DFT results

When Ti5C4N [Immm, no. 71] ((010) biaxial strain, ε = +1.5%) is calculated with GFN1-xTB (tight binding), the mean atomic volume is 9.9 Å3/atom.

When Ga5AlN4P2 [R3] is calculated with PET-OMAD-S (machine-learned potential), the mean atomic volume is 13.8 Å3/atom.

When Co5Pd4 [I4/mmm, no. 139] (spin-paired calculation) is calculated with r2SCAN, the mean atomic volume is 12.3 Å3/atom.

We ran HSE06+D3 on C10H12N4O5Se [P1, no. 1] and found that its mean atomic volume is 9.4 Å3/atom.

We ran r2SCAN on Mo5VGe2 [P-4m2, no. 115] and found that its mean atomic volume is 14.8 Å3/atom.

We ran OFR2 on Pd3Ag2Pb [Cmmm] and found that its mean atomic volume is 16.7 Å3/atom.

We ran PBEsol on Al5Ni3Pt2 [C2/m, no. 12] ((001) biaxial strain, ε = +3%) and found that its mean atomic volume is 13.3 Å3/atom.

When NiLaO3 [Imma, no. 74] is calculated with HSE06, the mean atomic volume is 11.0 Å3/atom. As measured, NiLaO3 (R-3c) has a volume of 11.25 Å³/atom (diffraction).

When ordered Hf0.5Zr0.5O2 [P21/c, no. 14] is calculated with MACE-MPA-0+D3(BJ) (machine-learned potential), the mean atomic volume is 12.9 Å3/atom.

We ran HSE06+D3 on Si2H6Cl5SeTa [Cmc21, no. 36] and found that its mean atomic volume is 21.2 Å3/atom.

When HfAl2F8 [C2/m] (+1% biaxial strain in the (010) plane) is calculated with SevenNet-0 (machine-learned potential), the mean atomic volume is 14.0 Å3/atom.

When TaMnSr2O6 [Fm-3m, no. 225] is calculated with SevenNet-l3i5 (machine-learned potential), the mean atomic volume is 13.0 Å3/atom.

We ran r2SCAN on Al3GaN4 [P3m1] and found that its mean atomic volume is 10.7 Å3/atom.

When Al4Zn3LiCa2 [P-4m2, no. 115] is calculated with mBEEF, the mean atomic volume is 19.8 Å3/atom.

We ran SevenNet-l3i5+D3(BJ) (machine-learned potential) on KBe2BO3F2 [R32] (started as R32) and found that its mean atomic volume is 11.8 Å3/atom. Measurements on KBe2BO3F2 (R32) find a volume of 11.78 Å³/atom (diffraction).

We ran r2SCAN on Sn4S6SeTe [R3m] and found that its mean atomic volume is 25.4 Å3/atom.

We ran r2SCAN on Al5RhRu5Nb [I-4m2, no. 119] and found that its mean atomic volume is 13.7 Å3/atom.

We ran PBEsol on antiperovskite SnSr3O [Pm-3m, no. 221] ((001) biaxial strain, ε = -2%) and found that its mean atomic volume is 25.8 Å3/atom.

We ran PBEsol on CdPb3SeTe3 [Cm, no. 8] (P = 2 GPa) and found that its mean atomic volume is 29.4 Å3/atom.

We ran OFR2 on NbU2 [P6/mmm, no. 191] and found that its mean atomic volume is 18.6 Å3/atom.

When C6H13ClN2 [Cmc21, no. 36] (P = 3 GPa) is calculated with LDA, the mean atomic volume is 6.5 Å3/atom. Measurements on C6H13ClN2 (Cmc21) at ambient pressure find a volume of 8.63 Å³/atom (295 K, diffraction).

We ran r2SCAN on Co6NbSi5 [Cmmm, no. 65] (P = 6 GPa) and found that its mean atomic volume is 10.8 Å3/atom.

We ran PET-OMat-S (machine-learned potential) on Cu2GeSe3 [Cc, no. 9] (-0.5% uniaxial deformation along [100]) and found that its mean atomic volume is 22.2 Å3/atom. When unstrained Cu2GeSe3 (Cc) is measured, the volume is 21.48 Å³/atom (293 K, diffraction).

We ran r2SCAN on Ir10VTa [Imm2, no. 44] ((001) biaxial strain, ε = +1.2%) and found that its mean atomic volume is 14.6 Å3/atom.